First-principles data

WAlB4 (space group P6/mmm) by DFT (PBEsol) => bulk modulus B0 243 GPa
C16 NiZr2 by HSE06 hybrid DFT => theoretical energy gap 0.00 eV; vs experimental value: band gap = 0 eV (a metal, no gap)
Cs2Te5 (space group C2/m) by vdW-DF3-opt1 => harmonic mean of the directional hole effective masses 0.413 m_e
ordered Mg0.4Zn0.2Cd0.4S0.4Te0.6 (space group Cm) by DFT (PBEsol) => volume 28.1 Å³/atom
CaLi2InS4 (space group I-42m) by r2SCAN meta-GGA => density 2.919 g/cm³, mean nearest-neighbour distance 2.497 Å, lattice constant a 6.611 Å, c lattice constant 7.731 Å, average Li-site bond length (4 nearest neighbors) 2.443 Å
Zr2Co (space group I4/mcm) by HSE06 hybrid DFT => density of electronic states g(E) within roughly 0.2 eV on either side of the Fermi level 0.724 states/eV per atom
LaBiTiAlO6 (space group R3) by r2SCAN meta-GGA => density 7.355 g/cm³, mean nearest-neighbour distance 2.024 Å, lattice constant a 5.571 Å, c lattice constant 13.07 Å, average Ti-site bond length (6 nearest neighbors) 2.039 Å
LaYMo2N6 (space group Amm2) by r2SCAN meta-GGA => volume 14.4 Å³/atom